How well do first-principles methods describe AgMo6Br13 (P-1)?

### Volume
| source | value | notes |
|---|---|---|
| r2SCAN+U+rVV10 | 27.08 Å³/atom | calculated |
| expt. | 26.92 Å³/atom | diffraction |